Calculated properties

Crystal & Symmetry & System & Functional & Result & lab value \\
\hline
corundum-type gallium oxide & - & $\mathrm{V_{Ga}}^{0}$, 40-atom cell, Ga-rich & PET-OMat-S (machine-learned potential) & formation enthalpy 8.57 eV & - \\
Si$_{2}$CGe & R3m & (11$\bar{2}$0) surface plane, 6.9 Å film & optB86b-vdW & N(E) within ~0.2 eV of E$_{F}$ 0.289 states/eV per atom & - \\
TiVCr$_{2}$O$_{4}$Cl$_{4}$ & - & 2D sheet & PBE+D2 & magnetic moment 0.75 Bohr magnetons per atom & - \\
HfZrSi$_{2}$S$_{2}$ & P4mm & $\mathrm{Sn_{Zr}}$, 1 in 4 & SevenNet-l3i5 (machine-learned potential) & substitutional energy 4.06 eV & - \\
SnPb$_{2}$CGe$_{2}$ & P3m1 & - & DFT (PBE) & a 4.232 Å; c-axis length 10.57 Å & - \\
SiGe & P3m1 & - & DFT (PBEsol) & calculated largest energy gap near the Fermi level 0.352 eV; calculated E$_{gap}$ (HOMO-LUMO) 0.352 eV & Si0.5Ge0.5 (alloy, amorphous): optical gap = 1.43 eV (film, hydrogenated a-Si,Ge:H, about 50 at.% Ge, magnetron sputtered, Tauc plot) \\
Pb4SiGe7 & P3m1 & - & DFT (PBE) & mass per unit volume 6.386 g/cm^3; mean nearest-neighbor separation 2.583 Å; a 4.344 Å; c-axis length 21.73 Å; average distance from Ge to its 4 nearest neighbors 2.642 Å; average distance from Si to its 4 nearest neighbors 2.626 Å & - \\
Cs6Cl5Br & Cmmm & neutral Cl vacancy (site 2 of 3), 24-atom cell & DFT (PBEsol) & average outward displacement of the defect's nearest neighbors 0.026 Å; largest displacement of a host atom 0.031 Å & - \\
W$_{2}$S$_{3}$Se & Pm & 2D sheet, 1 layer & r2SCAN+D3(BJ) & ionization potential 5.71 eV & - \\
TiPtSi & Pnma & - & DFT (r2SCAN) & a 6.357 Å; cell length b 3.794 Å; c-axis length 7.350 Å & a = 6.336, b = 3.802, c = 7.337 Å (powder XRD, on the paper's own axes) \\
GaAlSe$_{3}$ & Cm & (010) surface plane, 5.7 Å film & HSE06@PBE & ionization potential 5.97 eV & - \\
BiSbSeTe$_{2}$ & P2/m & 2D sheet, 2 layers & r2SCAN+D3(BJ) & electron affinity 4.44 eV & - \\
NiIn$_{2}$ & I4/mcm & - & PET-OMat-S (machine-learned potential) & stiffness matrix element C44 21.40 GPa; Hill-averaged Poisson ratio 0.335; longitudinal acoustic velocity (polycrystalline average) 3.192 km/s; v$_{t}$ (polycrystal) 1.588 km/s; Debye temperature from elastic constants 198.7 K & - \\
Fe$_{2}$Ni & P$\bar{3}$m1 & (10$\bar{1}$1) surface plane, 7.9 Å film & DFT (PBEsol) & mean nearest-neighbor separation 2.381 Å; slab thickness between the outermost nuclei 5.966 Å; shortest interatomic distance 2.361 Å & - \\
Hf$_{2}$Ti$_{4}$C$_{3}$N$_{3}$ & P1 & $\mathrm{H_{i}}^{0}$, 24-atom cell & DFT (PBEsol) & N(E) within ~0.4 eV of E$_{F}$ 0.300 states/eV per atom & - \\
CoCuAl & F$\bar{4}$3m & - & DFT (PBE) & cell volume per atom 14.2 A^3/atom & - \\
CsInO$_{2}$ & P6$_{3}$/mmc & (11$\bar{2}$0) surface plane, 3.4 Å film & DFT (PBEsol) & electron affinity 2.05 eV & - \\
NbMoCo$_{4}$ & F$\bar{4}$3m & $\mathrm{Zr_{Nb}}$, 1 in 4 & PET-OMat-S (machine-learned potential) & substitutional energy -0.33 eV & - \\
Y2ScInN4 & I-4m2 & (100) surface, 9.6 Å film & DFT (r2SCAN) & calculated minimum direct band gap 1.585 eV & - \\
Hf$_{4}$S$_{3}$Te$_{3}$Se$_{2}$ & - & 2D sheet & DFT (r2SCAN) & work function 4.95 eV & - \\
SnSi3CGe3 & Pm & - & MACE-MPA-0 (machine-learned potential) & arithmetic mean of the Voigt and Reuss shear moduli 26.95 GPa; Young's modulus E in the Hill approximation 71.05 GPa; Hill-averaged Poisson ratio 0.318; Vickers hardness (empirical model) 4.069 GPa & - \\
tantalum diselenide (TaSe$_{2}$) & P6$_{3}$/mmc & 2D sheet, 2 layers & PBE+D3(BJ) & N(E) within ~0.2 eV of E$_{F}$ 0.780 states/eV per atom & - \\
rock-salt aluminum arsenide & Fm$\bar{3}$m & - & DFT (PBEsol) & formation energy from the elements -0.23 eV per atom & AlAs (F-43m): formation enthalpy = -27.8 kcal/mol (298 K) \\
Ga4Te2SeS & Pm & - & PBE+D3(BJ) & cell volume per atom 26.5 A^3/atom & - \\